Simulation summary

When Tl3AsS3 (space group R3m) ((0001) biaxial strain, ε = -1.6%) is calculated with LAK, the volume is 29.8 Å³/atom. Experiment gives unstrained Tl3AsS3 (R3m) a volume of 26.41 Å³/atom (diffraction).
When CuV2Si2 (space group P4/mbm) is calculated with DFT (r2SCAN), the formation energy is -0.28 eV/atom.
We ran DFT-PBEsol on NbAlN (space group P4/nmm) (remark: doubtful: the cell is unstable against strain in DFT) and found that its elastic constant C11 is 364.0 GPa, its elastic constant C12 is 163.1 GPa, its elastic constant C13 is 159.6 GPa, its elastic constant C33 is 18.90 GPa and its elastic constant C44 is 99.75 GPa.
When Ru2Ni4CoCu (space group C222) (same cell size and shape as Ru2Ir4CoCu) is calculated with hybrid DFT (HSE06), the density of states within about 0.2 eV of the Fermi level is 0.373 states/eV per atom, the spin polarisation near the Fermi level is -35.31 % and the largest spin moment on one atom is 2.228 μB.